According to MACE-MPA-0 (machine-learned potential), Ag4Zn2Ga5 in C2/m has a volume of 17.4 Å³ per atom.
At the MACE-MPA-0 (machine-learned potential) level, copper(II) molybdate (CuMoO4) in C2/c shows a volume of 12.6 Å³ per atom. When CuMoO4 (P-1) is measured, the volume is 11.13 Å³/atom (diffraction).